At the HSE06 hybrid DFT level, Mo2WRh5 intermetallic (space group No. 38) shows a calculated band gap of 0.00 eV.
At the GAM level, lithium iridium selenide (LiIrSe2) (space group No. 164) shows a calculated band gap of 0.82 eV.
At the r2SCAN meta-GGA level, ordered In0.5Ga0.5As0.25Sb0.75 (space group No. 25) (-1% isotropic strain within the (100) plane) (remark: doubtful: the gap is so narrow that the bands may be crossed or inverted) shows a calculated band gap of 0.06 eV.
According to rev-vdW-DF2, Ge2Hf3SiW3 (space group No. 189) (with the lattice vectors of Ti3W3Ge2Si) has a calculated band gap of 0.00 eV.
According to HSE06 hybrid DFT, C3GeMoTi (space group No. 156) (with the lattice vectors of TiMoSiC3) has a calculated band gap of 0.00 eV.
According to HSEsol, Ti4Zn intermetallic (space group No. 139) (+1.2% isotropic strain within the (100) plane) has a calculated band gap of 0.00 eV.
At the vdW-DF3-opt2 level, barium aluminum gallium silicide (BaAl2GaSi) (space group No. 107) shows a calculated band gap of 0.00 eV.
According to revPBE0, GeMgTe2 (space group No. 166) has a calculated band gap of 1.24 eV.
At the DFT (PBEsol) level, Hg2Pb3SSe4 (space group No. 160) (with the lattice vectors of Cd3Hg2SSe4) shows a calculated band gap of 0.00 eV.
As measured, unstrained ZrN (Fm-3m) has a band gap of 0 eV (a metal, no gap). According to DFT (PBEsol), B1 zirconium(III) nitride (+1.5% isotropic strain within the (111) plane) has a calculated band gap of 0.00 eV.
According to HSE06 hybrid DFT, HfTaAl4 (space group F-43m) has a calculated band gap of 0.00 eV.
According to DFT (PBEsol), ordered Ge0.75Si0.25 (space group No. 160) (-1% isotropic strain within the (0001) plane) has a calculated band gap of 0.22 eV.
At the DFT (PBEsol) level, pyrite-type SiAs2 (space group Pa-3) shows a calculated band gap of 0.00 eV.
According to r2SCAN meta-GGA, V4CN3 (space group Cmm2) (on the lattice of Ta4CN3) has a calculated band gap of 0.00 eV.
At the HSE06 hybrid DFT level, AsB3N2 (space group No. 119) (at a pressure of 7.5 GPa) shows a calculated band gap of 1.67 eV.
At the M05 level, Br2I2In2Pb (space group No. 12) (+1.6% isotropic strain within the (100) plane) shows a calculated band gap of 2.91 eV.
According to r2SCAN meta-GGA, MgSc2SiO6 (space group I4/m) has a calculated band gap of 3.19 eV.
According to HISS, LaCu2Ga3 intermetallic (space group No. 191) has a calculated band gap of 0.00 eV.
According to HSE06 hybrid DFT, ScCu2Ga intermetallic (space group No. 123) has a calculated band gap of 0.00 eV.
According to DFT (PBEsol), Cr2MoSi (space group Ama2) has a calculated band gap of 0.00 eV.
At the HSE06 hybrid DFT level, Pb2SnSSe2 (space group I4mm) shows a calculated band gap of 0.49 eV.
According to optB86b-vdW, titanium iridium boride (Ti2IrB2) (space group No. 127) has a calculated band gap of 0.00 eV.
At the PBEsol+DMFT level, ReFePd intermetallic (space group No. 156) (with the lattice vectors of ReFeNi) shows a calculated band gap of 0.00 eV.
According to HSE12s+SOC, Pb4SnS3Se2 (space group Imm2) (-3% biaxial strain in the (100) plane) has a calculated band gap of 0.00 eV.
According to HISS, PdInNiSn2 (space group P3m1) has a calculated band gap of 0.00 eV.
According to optB88-vdW, CdLiPS4 (space group No. 82) has a calculated band gap of 2.67 eV.
According to RS-DDH, beta-GeO8P2Sr (uniaxially strained by -1% along [010]) has a calculated band gap of 8.32 eV.
According to r2SCAN+SOC, TiTa2W5 (space group I4/mmm) has a calculated band gap of 0.00 eV.
In the lab, WTe2 (1T' monolayer, Pmn21) shows a band gap of 0.06 eV (monolayer, film, ARPES). According to rev-vdW-DF2, WTe2 (space group P-6m2) has a calculated band gap of 0.95 eV.
According to r2SCAN meta-GGA, MnS (space group I-4m2) has a calculated band gap of 2.14 eV.
At the HSE06 hybrid DFT level, VRh3 (space group Pm-3m) (-2.4% uniaxial strain along [001]) shows a calculated band gap of 0.00 eV.
In the lab, MgSiO3 (enstatite, Pbca) shows a band gap of 8.8 eV (300 K, normal-incidence specular reflectance). According to HSE06 hybrid DFT, magnesium metasilicate post-perovskite (space group No. 63) has a calculated band gap of 7.04 eV.